Computed values

compound  symmetry  case  method  remark  result  lab value
PbCuF4  C2/m  (010) surface, 11.5 Å film  r²SCAN  doubtful: it includes the strain energy of another functional's geometry  surface energy per unit area 0.36 J m-2  -
Mn3FeAl4  P4/mmm, tetragonal  Ni(Fe), 1 out of 4  r²SCAN  doubtful  electronic density of states near the Fermi level (within about 0.4 eV) 0.530 states/eV per atom; spin polarisation near the Fermi level -34.63 %; total spin magnetic moment of the cell 30.1 μ_B; largest local magnetic moment (spin contribution) 2.741 μ_B  -
CoSn4  Ccce  (010) surface, 11.5 Å film  vdW-DF3-opt1  -  calculated E_gap 0.00 eV  -
Cu4Zn4Al(110) surface  I4/mmm, tetragonal  11.0 Å thick  PBEsol+D3(BJ)  doubtful: it includes the strain energy of another functional's geometry  surface energy per unit area 2.28 J m-2  -
Sc5RuPd4(110) surface  P4/mmm, tetragonal  6.9 Å thick  PET-OMat-S (machine-learned potential)  -  surface energy per unit area 1.27 J m-2  -
SrPdRuGe2  I-4m2, tetragonal  -  optB88-vdW  -  electronic density of states near the Fermi level (within about 0.2 eV) 0.339 states/eV per atom  -
CaTl3  Pm-3m  (311) surface, 7.2 Å film  HSE  -  calculated E_gap 0.00 eV  bulk CaTl3 (Pm-3m): band gap 0 eV (a metal, no gap)
Pt3Zn2O8  C2/m  -  MACE-MPA-0 (machine-learned potential)  -  Debye characteristic temperature from elastic data 251.0 K  -
Cu3PSe4  Pmn21  Re substituting for Cu (site 1 of 2), 1 in 12  B3PW91  doubtful  calculated largest energy gap near the Fermi level 0.686 eV; calculated gap between the highest occupied and lowest unoccupied levels 0.686 eV  Cu3PSe4 (Pmn21): optical gap 1.4 eV (at room temperature, by diffuse reflectance, on a powder)
CdHg3Zn3Te7  R3m, rhombohedral  neutral v(Te) (site 2 of 7), 42-site supercell  HISS  -  calculated largest energy gap near the Fermi level 0.741 eV; calculated gap between the highest occupied and lowest unoccupied levels 0.741 eV  -
CaCuBi  P-62m, hexagonal  -  vdW-DF3-opt1  -  electronic density of states near the Fermi level (within about 0.2 eV) 0.056 states/eV per atom  -
Ti3Cu2(101) surface  I4/mmm, tetragonal  12.0 Å thick  DFT-LDA  -  workfunction 3.72 eV  -